1. cubic VIrCoGa [F-43m, No. 216]: r²SCAN length of lattice vector a 5.931 Å
2. monoclinic CoP<sub>2</sub>O<sub>7</sub> [C2, No. 5], sulfur atom occupying an oxygen lattice site (site 1 of 4), 1 out of 21: r²SCAN length of lattice vector a 6.719 Å, cell parameter along the b axis 7.865 Å, c lattice constant 4.525 Å, average bond length at the dopant site (2 nearest neighbors) 2.128 Å, volumetric strain based on volume per atom 3.826 %
3. stannite copper zinc germanium sulfide, boron atom occupying a germanium lattice site, 1 out of 4: r²SCAN length of lattice vector a 5.209 Å, c lattice constant 10.56 Å, average bond length at the dopant site (4 nearest neighbors) 1.969 Å, volumetric strain based on volume per atom -3.296 %
4. trigonal InGa<sub>7</sub>Te<sub>4</sub>S<sub>4</sub> [P3m1, No. 156], iodine atom occupying a tellurium lattice site (site 2 of 4), 1 out of 12: r2SCAN+D3(BJ) length of lattice vector a 3.864 Å, c lattice constant 32.70 Å, average bond length at the dopant site (3 nearest neighbors) 2.775 Å, volumetric strain based on volume per atom -0.152 %
5. monoclinic In<sub>2</sub>Ga<sub>6</sub>N<sub>7</sub>Sb [Pm, No. 6], carbon atom occupying a nitrogen lattice site (site 5 of 7), 1 out of 14: GGA-PBEsol length of lattice vector a 5.322 Å, cell parameter along the b axis 3.227 Å, c lattice constant 13.53 Å, average bond length at the dopant site (4 nearest neighbors) 2.007 Å, volumetric strain based on volume per atom 1.794 %
6. 1T-titanium diselenide [P-3m1, No. 164], silicon atom occupying a selenium lattice site, 1 out of 18: r2SCAN+rVV10 length of lattice vector a 3.543 Å, c lattice constant 5.964 Å, average bond length at the dopant site (3 nearest neighbors) 2.607 Å, volumetric strain based on volume per atom -2.319 %
7. cubic double perovskite strontium chromium rhenium oxide: GGA-PBEsol (remark: doubtful) length of lattice vector a 7.766 Å, calculated density 7.226 g/cm³, average distance from each atom to its closest neighbor 2.095 Å, average distance d<sub>avg</sub> from Sr to the 12 nearest atoms 2.746 Å [expt.: a = 7.815 Å (powder, X-ray diffraction)]
8. trigonal NbMoSi<sub>2</sub>C<sub>4</sub> [P3m1, No. 156], aluminum atom occupying a molybdenum lattice site, 1 out of 4: r²SCAN length of lattice vector a 3.178 Å, c lattice constant 10.93 Å, average bond length at the dopant site (4 nearest neighbors) 2.013 Å, volumetric strain based on volume per atom -0.256 %
9. CaPuO4 [R-3m]: GGA-PBEsol length of lattice vector a 3.836 Å, c lattice constant 17.31 Å
10. Cu4BiP10 [R3m], Ge substituting for Bi, 1 in 4: r²SCAN length of lattice vector a 7.274 Å, c lattice constant 17.73 Å, average bond length at the dopant site (6 nearest neighbors) 2.589 Å, volumetric strain based on volume per atom -1.787 %
11. AgCuAl3 [I4mm]: r²SCAN length of lattice vector a 2.794 Å, c lattice constant 19.34 Å, calculated density 5.550 g/cm³, average distance from each atom to its closest neighbor 2.675 Å, shortest interatomic distance d<sub>min</sub> 2.585 Å
12. rhombohedral Cd<sub>6</sub>HgS<sub>5</sub>Se<sub>2</sub> [R3m, No. 160]: HSE length of lattice vector a 4.217 Å, c lattice constant 72.31 Å
13. SrCuGe [P4/nmm]: r²SCAN length of lattice vector a 4.365 Å, c lattice constant 7.068 Å
14. MgCu2O3 [Pmmn], Bi substituting for Cu, 25% Bi: r²SCAN length of lattice vector a 4.067 Å, cell parameter along the b axis 10.00 Å, c lattice constant 3.449 Å, average bond length at the dopant site (4 nearest neighbors) 2.248 Å, volumetric strain based on volume per atom 15.38 %
15. trigonal Hf<sub>4</sub>In<sub>2</sub>BN [P-3m1, No. 164], zinc atom occupying an indium lattice site, 1 out of 8: r²SCAN length of lattice vector a 3.337 Å, c lattice constant 14.67 Å, average bond length at the dopant site (12 nearest neighbors) 3.202 Å, volumetric strain based on volume per atom -0.851 %
16. rhombohedral cadmium cyanamide [R-3m, No. 166], vanadium atom occupying a cadmium lattice site, doped with 6.25% vanadium: HSE length of lattice vector a 3.551 Å, c lattice constant 14.47 Å, average bond length at the dopant site (6 nearest neighbors) 2.241 Å, volumetric strain based on volume per atom -1.144 %
17. orthorhombic MgGeN2 [Pna21], W substituting for Mg, 1 in 8: HSE length of lattice vector a 5.490 Å, cell parameter along the b axis 6.692 Å, c lattice constant 5.131 Å, average bond length at the dopant site (4 nearest neighbors) 2.157 Å, volumetric strain based on volume per atom 0.721 %
18. monoclinic RbCl<sub>2</sub>F [Cm, No. 8]: r²SCAN length of lattice vector a 8.331 Å, cell parameter along the b axis 4.604 Å, c lattice constant 6.770 Å, calculated density 2.319 g/cm³, average distance from each atom to its closest neighbor 2.250 Å, β (conventional cell) 104.7 deg
19. gadolinium aluminate perovskite, cadmium atom occupying an aluminum lattice site, doped with 25% cadmium: GGA-PBEsol length of lattice vector a 5.545 Å, cell parameter along the b axis 7.619 Å, c lattice constant 5.284 Å, average bond length at the dopant site (6 nearest neighbors) 2.172 Å, volumetric strain based on volume per atom 8.258 %
20. orthorhombic Ti<sub>5</sub>NbRu<sub>6</sub> [Immm, No. 71]: r²SCAN length of lattice vector a 4.360 Å, cell parameter along the b axis 6.165 Å, c lattice constant 13.07 Å, calculated density 8.870 g/cm³, average distance from each atom to its closest neighbor 2.652 Å, shortest interatomic distance d<sub>min</sub> 2.641 Å
21. orthorhombic Hf<sub>2</sub>NiSi<sub>3</sub> [Fmmm, No. 69]: r²SCAN length of lattice vector a 7.255 Å, cell parameter along the b axis 7.670 Å, c lattice constant 13.27 Å
22. trigonal Ti<sub>2</sub>MnTe<sub>6</sub> [P-3m1, No. 164]: r2SCAN+rVV10 length of lattice vector a 3.812 Å, c lattice constant 19.47 Å
23. monoclinic ordered GeSe<sub>0.25</sub>Te<sub>0.75</sub> [Pm, No. 6], bromine atom occupying a selenium lattice site, 1 out of 4: r²SCAN length of lattice vector a 4.374 Å, cell parameter along the b axis 8.292 Å, c lattice constant 6.019 Å, average bond length at the dopant site (3 nearest neighbors) 2.990 Å, volumetric strain based on volume per atom 0.759 %
24. rhombohedral BaVS<sub>2</sub>O<sub>8</sub> [R-3, No. 148]: r²SCAN length of lattice vector a 4.927 Å, c lattice constant 22.12 Å
25. orthorhombic TiMoSiGe [Pmm2, No. 25], indium atom occupying a germanium lattice site, 1 out of 8: r²SCAN length of lattice vector a 3.020 Å, cell parameter along the b axis 7.814 Å, c lattice constant 5.292 Å, average bond length at the dopant site (12 nearest neighbors) 2.895 Å, volumetric strain based on volume per atom 1.419 %
26. monoclinic Zr<sub>4</sub>Ta<sub>2</sub>C<sub>5</sub> [C2/m, No. 12], germanium atom occupying a carbon lattice site (site 2 of 3), 1 out of 15: r²SCAN length of lattice vector a 5.810 Å, cell parameter along the b axis 9.839 Å, c lattice constant 5.730 Å, average bond length at the dopant site (6 nearest neighbors) 2.503 Å, volumetric strain based on volume per atom 3.412 %
27. Pb7S5Se2 [C2/m], Au substituting for Pb (site 4 of 4), 1 in 21: r²SCAN length of lattice vector a 7.403 Å, cell parameter along the b axis 4.257 Å, c lattice constant 24.33 Å, average bond length at the dopant site (6 nearest neighbors) 2.957 Å, volumetric strain based on volume per atom -0.626 %
28. HO2RbS [C2/m, #12], substitutional F impurity at the O site (site 2 of 3), 1 in 16: r²SCAN length of lattice vector a 10.47 Å, cell parameter along the b axis 5.879 Å, c lattice constant 11.95 Å, average distance from the dopant site to its nearest neighbor 2.257 Å, volumetric strain based on volume per atom 2.105 %
29. cubic CuZnBi [F-43m, No. 216]: r²SCAN length of lattice vector a 6.226 Å
30. orthorhombic ScHfZr<sub>6</sub> [Amm2, No. 38]: r²SCAN length of lattice vector a 5.114 Å, cell parameter along the b axis 6.504 Å, c lattice constant 11.24 Å, calculated density 6.845 g/cm³, average distance from each atom to its closest neighbor 3.166 Å, average distance d<sub>avg</sub> from Zr to the 12 nearest atoms 3.210 Å
31. monoclinic Co<sub>2</sub>Zr<sub>3</sub>Si<sub>4</sub> [C2/m, No. 12]: r²SCAN length of lattice vector a 9.949 Å, cell parameter along the b axis 3.869 Å, c lattice constant 7.504 Å
32. trigonal Ga<sub>7</sub>AlP<sub>4</sub>As<sub>4</sub> [P3m1, No. 156], germanium atom occupying an arsenic lattice site (site 4 of 4), 1 out of 12: r²SCAN length of lattice vector a 3.913 Å, c lattice constant 25.94 Å, average bond length at the dopant site (4 nearest neighbors) 2.419 Å, volumetric strain based on volume per atom 0.046 %